Crystal	Space group	System	Method	Net magnetic moment [μB/atom]	experimental value
PdFe2	I4/mmm	-	revTPSS	2.00	-
NiCoFe2Mn2	P4mm	superlattice with 1/1 periodicity	DFT-LDA	1.63	-
HgFeSb2	P-3m1	-	GGA-PBE	0.33	-
MoVSSeTe2	P3m1	superlattice with 1/1 periodicity	RPBE	0.14	-
CoPt2Ni2	R3m	-	GGA-PBEsol	0.73	-
VLi2Se2	Fmm2	-	GGA-PBE	0.59	-
VS2	-	sheet	GGA-PBEsol	0.07	-
bcc Fe	Im-3m	-	r²SCAN	2.68	saturation moment per atom = 2.22 μB (ground state)
NbVO4	Pmn21	2 + 2 superlattice	DFT-LDA	0.29	-
Fe4AlZr	F-43m	superlattice with 1/1 periodicity	LDA (VWN)	0.93	-
CoNiCu	P3m1	-	GGA-PBEsol	0.69	-
PdAgCo2	P-6m2	superlattice with 1/1 periodicity	PBE+D2	0.97	-
In2MnNi	P4/mmm	-	PBE+D2	0.81	-
Co6AgIr	P-3m1	2 + 2 superlattice	GGA-PBE	1.34	-
DyLuPt2Bi2	P-4m2	1 + 1 superlattice	GGA-PBE	0.79	-
Y2MnNiO6	P-3m1	2 + 2 superlattice	DFT-LDA	0.38	Y2MnNiO6 (P21/c): saturation moment per atom = 0.497 μB (polycrystal, 5 K, magnetization up to 5 T)